- CrVSe$_{3}$ [P2$_{1}$/m]: r2SCAN+rVV10 ΔE$_{f}$ -0.92 eV atom⁻¹
- CuCd2GaS4 [Cm]: r²SCAN volume 21.9 Å3/atom
- SrMg40Zn7N32 [Imm2]: r2SCANh volume 12.3 Å3/atom
- rock-salt NbN: r2SCAN+rVV10 volume 10.7 Å3/atom; vs experimental value: volume 10.47 Å³/atom (diffraction)